Ba2SnSe3F2 (Pnma): theory against experiment

Volume. Calculations give 25.31 Å³/atom with r²SCAN+rVV10 and 25.91 Å³/atom with DFT (r2SCAN). Experiment gives 25.42 Å³/atom (diffraction).